Simulation summary

We ran MACE-MPA-0 (machine-learned potential) on CuFe2Ta3 (P4/mmm) (remark: without LO-TO splitting) and found that its ω_max(Γ) is 184 cm-1.

When Au3Ni2Sr (P6/mmm) is calculated with r2SCAN+rVV10, the atomic volume is 18 Å³ per atom.

We ran DFT (r2SCAN) on Al2AsIn3N2P2 (Pm) and found that its calculated bandgap energy is 0.0 eV.

When moissanite-6H (CSi) (under +1.5% shear between [1-100] and [11-20]) is calculated with HLE17, the mh* (harmonic average over directions) is 0.704 m_e and the median of the energy distribution of optical transitions is 8.155 eV. Experiment gives unstrained CSi (6H, P63mc) a hole mass of 1 m_e.

When Mo2FePt9 (P4/mmm) is calculated with hybrid DFT (HSE06), the calculated bandgap energy is 0.0 eV.

We ran SevenNet-0 (machine-learned potential) on GeIr7Si6 (P4/mmm) and found that its lowest zone-center optical phonon frequency (negative if imaginary) is -52.50 cm-1.

When Al9MoNiTa (R3) (under an applied pressure of 20 GPa) is calculated with DFT (r2SCAN), the length of lattice vector a is 4.669 Å, the c lattice constant is 25.45 Å, the density ρ is 5.998 g/cm3, the average nearest-neighbor distance is 2.582 Å, the minimum first-shell distance around Ta is 2.636 Å and the longest Ta–neighbour distance in the first coordination sphere is 2.697 Å.

We ran PET-MAD-S 1.6 (machine-learned potential) on AuCd5Ga4 (R-3m) (remark: without LO-TO splitting) and found that its ω_max(Γ) is 136 cm-1.

When S2Se2TiW (P-6m2) (+1.2% (0001) biaxial strain) is calculated with r2SCAN+D3(BJ), the strain perpendicular to the (0001) plane is -0.463 %.

When AsGa7Sb6 (I-4m2) is calculated with DFT (PBEsol), the heat of formation is -0.1 eV/atom.

When IrNi3Ti4 (R-3m) (+1.6% (0001) biaxial strain) is calculated with HSE03, the calculated bandgap energy is 0.0 eV.

When AsFO (P21/c) is calculated with HSE06+D3(BJ), the heat of formation is -1.7 eV/atom.

When BaIrIn2 (Cmcm) (at 3 GPa) is calculated with DFT-LDA, the atomic volume is 23 Å³ per atom. Experiment gives BaIrIn2 (Cmcm) at ambient pressure a volume of 25.71 Å³/atom (diffraction).

We ran hybrid DFT (HSE06) on AsCl6Cs (R-3m) and found that its heat of formation is -0.9 eV/atom.

When CN2OSe2 (P212121) is calculated with rev-vdW-DF2 (remark: doubtful), the b-axis lattice constant is 9.121 Å and the c lattice constant is 10.87 Å.

We ran DFT (r2SCAN) on Cu4Pd8Sc3Y (Immm) (under uniaxial strain of +0.75% in the [001] direction) and found that its atomic volume is 16 Å³ per atom.

When Ca2InO6W (Fm-3m) is calculated with TM (remark: doubtful: the average over energy may be far from the value at the Fermi level itself, and can even change the other way), the density of states within about 0.2 eV of the Fermi energy is 0.715 states/eV per atom.

When Br2O3S2Sn (P3121) is calculated with r2SCAN+D3(BJ), the heat of formation is -0.8 eV/atom.

When O5Ta2 (Pbam) (under uniaxial strain of -1% in the [100] direction) is calculated with mBJ, the electron effective mass m* is 0.83 m_e.

We ran hybrid DFT (HSE06) on F5PbSb (Cc) and found that its calculated bandgap energy is 5.6 eV.

We ran DFT (r2SCAN) on GaPtV (P63/mmc) (remark: not the ground state; doubtful) and found that its calculated bandgap energy is 0.0 eV.

When scheelite-type LuO4V (under uniaxial strain of +3% in the [110] direction) is calculated with DFT (r2SCAN) (remark: doubtful: two programs disagree under PBEsol), the 193 nm extinction coefficient is 1.269.

We ran DFT (r2SCAN) on CaSe2Y (P63/mmc) and found that its density of states within about 0.2 eV of the Fermi energy is 0.384 states/eV per atom, its arithmetic mean of the Voigt and Reuss shear moduli is 37.66 GPa, its Hill-averaged Young's modulus is 94.57 GPa, its ΔE relative to R-3m is 54.86 meV atom⁻¹, its Poisson's ratio (Voigt–Reuss–Hill average) is 0.256 and its vL (polycrystal) is 4.914 km s⁻¹.

We ran DFT-LDA on Fe (Fm-3m) (under uniaxial strain of +1% in the [111] direction) and found that its density of states within about 0.2 eV of the Fermi energy is 1.621 states/eV per atom, its mean carrier speed at the Fermi energy is 3.772 10⁵ m/s and its spin polarisation in the vicinity of the Fermi level is -6.19 %.